At the revTPSS level, barium bismuth niobium oxide (Ba2BiNbO6) (#123) shows a density of states within about 0.2 eV of the Fermi energy of 0.119 states/eV per atom. At the PBEsol level, CoSb2 (cobalt diantimonide) (#58) shows a ΔH_f of -0.19 eV/atom. Measurements on CoSb2 (P21/c) find a formation enthalpy of -54 kJ/mol (298 K). According to PBE, the V-W-Co compound V2WCo9 (#160) has a ΔH_f of -0.14 eV/atom. At the PBE+D3(BJ) level, ordered AlSe0.75S0.25 (#156) shows a lowest ω_opt(Γ) (< 0 if imaginary) of 22.12 cm^-1 and an orientationally averaged electronic relative permittivity ε_r,∞ of 6.547. According to PBEsol, PbTe (lead monotelluride) (#194) has a mean atomic volume of 41.5 Å^3/atom. In experiments on PbTe (Fm-3m), the volume is 33.73 Å³/atom (diffraction). According to PBE, hafnium tungsten titanium oxide (Hf2WTiO8) (#12) (+0.8% biaxial strain parallel to (010)) has a strain energy of 1.332 meV per atom and an average in-plane stress (σ_xx + σ_yy)/2 (tensile > 0) of 2.687 GPa. According to PET-MAD-S 1.6 (machine-learned potential), GaY2BAs4 (#6) has a Hill shear modulus of 40.77 GPa, a Hill Young's modulus E_H of 103.1 GPa, a Hill-averaged Poisson ratio of 0.264, a longitudinal wave velocity of the polycrystalline aggregate of 4.962 km s⁻¹, a polycrystalline transverse sound velocity of 2.809 km s⁻¹ and a Θ_D (elastic) of 329.8 K. According to PBEsol, Nb4C3N (Pm-3m) (on the lattice of Zr4C3N) has a ⟨d_NN⟩ of 2.322 angstrom and a mean Nb-site bond distance (CN = 6) of 2.322 angstrom.